DFT results

Calculations on ZnSiN2 [R3m] (-3% biaxial strain in the (0001) plane) with CHGNet 0.3.0 (machine-learned potential) yield a volume of 10 Å³/atom. With MACE-MPA-0 (machine-learned potential), we obtain for LaScO3 [P2/m] a K_0 of 103 GPa. With LAK, we obtain for Pb₆SeTe₅ [P3̄m1] (-2% uniaxial strain along [11-20]) an electron band mass of 0.16 m_0. With GGA-PBE, we obtain for BaCaSn2O6 [P4/mmm] an electron band mass of 0.17 m_0. Calculations on GeSi3 [P3m1] (-2.4% biaxial strain in the (0001) plane) with GFN1-xTB (tight binding) yield a strain energy per atom of 15.26 meV/atom and an average of the two in-plane principal stresses (tension taken as positive) of -4.656 GPa. With GFN1-xTB (tight binding), we obtain for TiMoS₄ [P6̄m2] (-1.5% uniaxial strain along [1-100], other dimensions held) (remark: doubtful: it relaxed to a cell whose proportions differ from the given one's by over 8%) a strain energy per atom of 1.722 meV/atom and a stress along the uniaxial loading direction (positive for tension) of -2.185 GPa. With DFT-LDA, we obtain for an isolated sheet of W₂ReMoO₈ (+1.5% biaxial strain in its plane) a work function Φ of 5.3 eV. Calculations on Cd₂SiO₄ (cadmium orthosilicate) [Pbam] with HSE06@PBE yield a computed lowest direct bandgap of 2.617 eV. Calculations on ordered Mg₀.₂₅Zn₀.₇₅O [P3m1] (+2% biaxial strain in the (0001) plane) with GW (G₀W₀@PBEsol) yield a computed E_gap of 2.5 eV. As measured, Mg0.25Zn0.75O (alloy, wurtzite, P63mc) has a band gap of 3.8 eV (film, 300 K, optical absorption). With LAK, we obtain for TaNb₅As₆ [P6̄m2] a computed E_gap of 0.0 eV. Calculations on Co₂HfGa₂ [I4/mmm] (on the lattice of Co2HfSi2) with GGA-PBEsol yield a DOS within ~0.2 eV of E_F of 0.561 states/eV per atom. Calculations on NbW₃CN₃ [P3m1] with PET-OMat-S (machine-learned potential) yield a polycrystalline shear modulus in the Voigt-Reuss-Hill approximation of 164.6 GPa, a Young's modulus (Voigt–Reuss–Hill average) of 425.9 GPa, an elastic stiffness c11 of 604.1 GPa, an elastic stiffness c12 of 197.8 GPa, an elastic stiffness c13 of 209.3 GPa and an elastic stiffness c33 of 657.4 GPa. Calculations on TiPS3 [R-3] with PBE+D3(BJ) yield a net spin moment of 0.1 μB per atom. With GGA-PBE, we obtain for GaAlAsBi [Pmm2] (+2% uniaxial strain along [001]) a strain energy per atom of 1.877 meV/atom and a stress along the uniaxial loading direction (positive for tension) of 1.134 GPa. Calculations on GaAs (gallium arsenide) (-0.8% uniaxial strain along [110]) with GGA-PBE yield a density ρ of 5.085 g/cm³, a mean distance to the closest neighbouring atom of 2.482 angstrom, a d_min(As–first shell) of 2.482 angstrom, a maximum first-shell bond length around arsenic of 2.488 angstrom and a ⟨ε_⊥⟩ of 0.173 %. Experimentally, unstrained GaAs (F-43m) has a density of 5.32 g/cm³ (semi-insulating). Calculations on ordered LiTa₀.₅Nb₀.₅O₃ [P4/m] with GGA-PBE yield an electron band mass of 0.46 m_0. With PET-OMat-S (machine-learned potential), we obtain for ZnCr2O4 [I41/amd] (remark: doubtful; without LO-TO splitting) a highest phonon wavenumber at q = 0 (without LO–TO splitting) of 646 cm^-1. As measured, ZnCr2O4 (cubic spinel, Fd-3m) has a highest zone-centre phonon of 688 cm⁻¹ (single crystal, 300 K, Raman scattering). Calculations on In₂NAs [R3m] (+1% uniaxial strain along [0001]) with r2SCAN meta-GGA yield a volume of 22 Å³/atom. With GGA-PBE, we obtain for LuBiAl₂O₆ [R3] (+1.2% biaxial strain in the (0001) plane) a reciprocal of the direction-averaged inverse hole effective mass of 1.608 m_0, a strain energy per atom of 3.763 meV/atom and an average of the two in-plane principal stresses (tension taken as positive) of 4.879 GPa. With PET-OMAD-S (machine-learned potential), we obtain for Au₄PbSiP₄ [Amm2] a formation energy of 0.0 eV per atom. With GGA-PBEsol, we obtain for CaPd₅ [P6/mmm] (-1.6% biaxial strain in the (0001) plane) a perpendicular strain ε_⊥ along the (0001) normal of 1.167 %. Calculations on Mg2GeSiN4 [Pc] (at 2.5 GPa) with r2SCAN meta-GGA (remark: without LO-TO splitting) yield a highest phonon wavenumber at q = 0 (without LO–TO splitting) of 907 cm^-1. Calculations on an isolated sheet of WSe₂ (tungsten diselenide) (on the lattice of WS2) with GGA-PBEsol yield an E_vac − E_CBM of 3.6 eV. Calculations on Ru₄Ir [P3̄m1] with LAK yield a DOS within ~0.2 eV of E_F of 0.795 states/eV per atom. With GGA-PBEsol, we obtain for Cs₂CdPbBr₆ [Fm3̄m] a density ρ of 4.841 g/cm³, a mean distance to the closest neighbouring atom of 3.013 angstrom, a cell parameter a of 11.35 angstrom and an average nearest-neighbor distance at the 2-coordinate Br site of 2.837 angstrom. With GGA-PBE, we obtain for Li₂BiNbO₆ [Amm2] (remark: without LO-TO splitting) a highest phonon wavenumber at q = 0 (without LO–TO splitting) of 843 cm^-1. With GGA-PBE, we obtain for ScPb₂TaO₆ [Pmm2] (+2% uniaxial strain along [001], other dimensions held) a strain energy per atom of 0.913 meV/atom and a stress along the uniaxial loading direction (positive for tension) of 1.321 GPa. With revPBE+SOC, we obtain for rock-salt zirconium nitride (+3% biaxial strain in the (001) plane, other dimensions held) a DOS within ~0.2 eV of E_F of 0.365 states/eV per atom and an average electron speed at the Fermi level of 9.352 10⁵ m/s. Calculations on Co₅AgNi₄ [P3m1] with EAM (force field) yield a polycrystalline shear modulus in the Voigt-Reuss-Hill approximation of 56.95 GPa, a Young's modulus (Voigt–Reuss–Hill average) of 152.2 GPa, an elastic stiffness c11 of 242.8 GPa, an elastic stiffness c12 of 132.9 GPa, an elastic stiffness c13 of 93.91 GPa and an elastic stiffness c33 of 267.1 GPa. With PBE+D3, we obtain for ordered In₀.₈Al₀.₂N [C2/m] (-2% biaxial strain in the (001) plane) a computed lowest direct bandgap of 1.028 eV. Calculations on ordered Ti₂In₀.₅Al₀.₅C [P6̄m2] (-1.5% biaxial strain in the (0001) plane) with GGA-PBEsol yield a cell parameter a of 3.029 angstrom, a lattice parameter c of 13.93 angstrom, a density ρ of 5.362 g/cm³, a mean distance to the closest neighbouring atom of 2.293 angstrom, a d_min(C–first shell) of 2.076 angstrom and a maximum first-shell bond length around carbon of 2.091 angstrom. With GGA-PBEsol, we obtain for ordered Cs₀.₅K₀.₅Cl [R3̄m] (at 2 GPa) a wavenumber of the lowest-lying optical phonon at the Brillouin zone centre (negative if imaginary) of 81.71 cm^-1, an average ε_∞ of 2.606, a n_∞ (orientational average) of 1.614 and a birefringence Δn (n_e − n_o) of 0.009.